Relaxed structures from a DFT study of SiGe (F-43m) with Se on 6.25% of the Ge sites (1.5×10²¹ cm⁻³); ordered alloy, periodic array of neutral dopants, at the undoped r2SCAN lattice

They can include metastable forms, forms that only their symmetry keeps from distorting, and reference structures, such as a clean host or a free molecule. Many lattices were held, and may come from another functional.

A doped cell (Ge15Si16Se), relaxed in r2SCAN on the undoped crystal's lattice:
{"group": "I-43m", "cell": {"a": 11.094}, "sites": [["Ge", "6b", 0, 0, 0.5], ["Ge", "24g", 0.0017, 0.251, 0.749], ["Se", "2a", 0, 0, 0], ["Si", "8c", 0.1331, 0.1331, 0.1331], ["Si", "24g", 0.1242, 0.3749, 0.3749]]}
